{"compound": "Au₂Cu₄La₃", "space_group": "C2/m, monoclinic", "system": "neutral Au-site vacancy, supercell size: 27 atoms, reference: pure elements", "method": "MACE-MPA-0 (machine-learned potential)", "defect formation energy [eV]": 2.01}
{"compound": "O₆Ta₃W", "space_group": "R3, rhombohedral", "system": "Hf at the Ta position (site 3 of 3), 1/12 substitution", "method": "r²SCAN", "remark": "doubtful: the cells may differ in a second way, such as a distortion that only some of them made, so their differences needn't come from the stated change", "lattice constant a [Å]": 4.886, "lattice constant c [Å]": 16.57, "change in volume per atom [%]": 1.496}
{"compound": "tellurium disulfide", "space_group": "C2, monoclinic", "system": "isolated sheet, 4 ML", "method": "r2SCAN+D3(BJ)", "hole mass (harmonic mean over directions) [m_e]": 0.516}
{"compound": "cobalt(III) chloride", "system": "isolated sheet", "method": "r²SCAN", "electron affinity [eV]": 5.24}
{"compound": "Ca6GaAl", "space_group": "I4/mmm", "system": "(100) surface, 7.9 Å film", "method": "vdW-DF3-opt1", "remark": "doubtful: it includes the strain energy of another functional's geometry", "surface energy [J/m²]": 0.66}
{"compound": "MnO₆Sr₂W", "space_group": "P2₁/c, monoclinic", "experimental value": "ordered moment 4.54 μB (for Mn, 2.4 K, neutron powder diffraction)", "method": "PBEsol+U", "remark": "not the ground state", "largest spin moment on one atom [μB]": 4.517}
{"compound": "AuAgSb", "space_group": "F-43m", "system": "(110) surface, 13.6 Å film", "method": "HSE", "density of states within about 0.2 eV of the Fermi level [states/eV per atom]": 0.345}
{"compound": "Pt₂ScY", "space_group": "Fm3̄m, cubic", "system": "Hf at the Sc position, 1/8 substitution", "method": "r2SCAN+rVV10", "density of states within about 0.4 eV of the Fermi level [states/eV per atom]": 0.559}